DFT results

GaMoNi14 (space group P4/mmm), platinum replacing nickel (site 1 of 5), substituted fraction x = 1/28; DFT (LDA); density of states within about 0.4 eV of the Fermi level: 1.520 states/eV per atom; spin polarisation near the Fermi level: -19.36 %; net spin moment of the cell: 6.024 μB; largest spin moment on one atom: 0.529 μB
CdPbP2 (space group I-42d); DFT-PBEsol; volume: 26.5 Å³/atom
EuHgPb (space group P63mc); HSEsol; spin polarisation near the Fermi level: 35.12 %; largest spin moment on one atom: 6.988 μB
AgNiTi(110) (space group I4mm), 13.4 Å thick layer; DFT-r2SCAN; work function: 4.49 eV
AgAl2MgSr (space group Imm2), neutral vacant strontium site, 25-atom simulation cell, with respect to the elemental phases; DFT-PBEsol; formation energy: 3.21 eV
ordered Na1.5Li0.5MnBr2Cl2 (space group Pm); DFT-r2SCAN; volume: 25.3 Å³/atom
BaPtSiSr(11-20) (space group R3m), 10.7 Å thick layer; DFT-HSE06; computed band gap: 0.00 eV
Fe4Pt (space group I4/m), gallium replacing platinum, substituted fraction x = 1/5; HSEsol; density of states within about 0.4 eV of the Fermi level: 0.312 states/eV per atom; spin polarisation near the Fermi level: -31.49 %; net spin moment of the cell: 61.19 μB; largest spin moment on one atom: 3.162 μB
U2Pt2In (space group P42/mnm), (100) surface, 14.8 Å film; DFT-r2SCAN (remark: doubtful: it includes the strain energy of another functional's geometry); surface energy: 1.74 J/m2
Sr2ScTiO6 (space group C2/m), neutral O interstitial, 30-atom cell; DFT-HSE06; density of states within about 0.4 eV of the Fermi level: 0.191 states/eV per atom; spin polarisation near the Fermi level: -59.53 %; net spin moment of the cell: 1 μB; largest spin moment on one atom: 0.123 μB
Ga4TbTi2 (space group I4/mmm); PBEsol+DMFT; largest lasting moment of a d shell in the paramagnet: 0.302 μB; largest instantaneous moment of a d shell: 1.661 μB; mass enhancement of the quasiparticles: 1.209
Cl2HfTe2 (space group C2/m); MACE-MPA-0 (machine-learned potential) (remark: doubtful: it includes the strain energy of another functional's geometry); formation energy: -1.18 eV/atom
NbPd2Si2W(010) (space group P21/m), 7.4 Å thick layer; DFT-r2SCAN; work function: 4.54 eV
Ca2Rh3Zn (space group R-3m), neutral Rh-on-Zn antisite, 24-atom cell, from the pure elements; optB88-vdW (remark: doubtful: it includes the strain energy of another functional's geometry); formation energy: 0.12 eV
tungsten(IV) oxide (space group Fddd); DFT-PBEsol; volume: 10.7 Å³/atom [measured: WO2 (P21/c): volume 11.09 Å³/atom (diffraction)]
Cu2HgS3SnTe (space group Cm), arsenic replacing sulfur (site 2 of 2), substituted fraction x = 1/12; DFT-HSE06; substitution energy: 1.41 eV